formula, symmetry, system, functional, remark, result, lab value
Nb5Fe, "P4/mmm, tetragonal", ε_biax = +0.8% in the (001) plane, MEAM (force field), without LO-TO splitting, highest optical phonon frequency at Γ 214 cm^-1, -
ordered Cd0.6Zn0.4Te, "R3m, rhombohedral", -, PET-MAD-S 1.6+D3(BJ) (machine-learned potential), -, average volume per atom 32 Å³ per atom, -
MgLi2SnSe3Te, "Cm, monoclinic", -, PET-OMat-S (machine-learned potential), -, average volume per atom 28 Å³ per atom, -
AgInAt4, "I-4, tetragonal", ε_biax = +1.6% in the (001) plane, r²SCAN, -, average volume per atom 47 Å³ per atom, -
Ti2Cu3Ga, R-3m, on the lattice of Sc2Cu3Ga, r²SCAN, -, mean distance to the closest neighbouring atom 2.666 angstrom; mean distance between the titanium site and the 16 closest atoms 2.999 angstrom, -
MoW2Co, "Ama2, orthorhombic", -, r2SCAN+rVV10, -, formation enthalpy 0.2 eV/atom, -
hawleyite (cadmium monosulfide), -, -, PET-MAD-S 1.6 (machine-learned potential), -, "κl,avg (300 K) 15.26 W/(m·K); orientation-averaged phonon thermal conductivity at 300 K for isotopically pure material 16.08 W/(m·K)", "CdS (P63mc): thermal conductivity = 20 W/(m K) (283 K, handbook value)"
HgPbS2, "P-4m2, tetragonal", -, LDA, doubtful, harmonic mean of the directional hole effective masses 0.903 m_e, -
YScAu2Ge2, "P3m1, trigonal", -, r²SCAN, -, average volume per atom 20 Å³ per atom, -
Sn5Ge4Si3, Cm, -, PBEsol, -, bulk elastic modulus 57 GPa, -
Hg2InAlI4, "P1, triclinic", ε_biax = +2.25% in the (001) plane, r²SCAN, -, average volume per atom 42 Å³ per atom, -
sodium manganese(III) oxide, "P2/c, monoclinic", -, PBEsol, -, largest single-site spin moment (m_max) 3.159 μ_B, "NaMnO2 (C2/m): ordered moment = 2.92 μB (for Mn, neutron powder diffraction)"
barium diazide, "Fddd, orthorhombic", -, SevenNet-0 (machine-learned potential), -, formation enthalpy -0.3 eV/atom, "BaN6 (P21/m): formation enthalpy = -22.3 kJ/mol, or -0.033 eV/atom (298.15 K)"
Ta3Se, "Pm-3n, cubic", -, HSE06, -, calculated Eg 0.0 eV, -
RbAgH2I4, I222, -, vdW-DF3-opt2, without LO-TO splitting, highest optical phonon frequency at Γ 744 cm^-1, -
MnF2Cl2, "P2/c, monoclinic", at a pressure of 4.5 GPa, r²SCAN, "doubtful: differences from other cells or methods may come from unequal k-meshes, smearings or other settings", largest single-site spin moment (m_max) 2.569 μ_B, -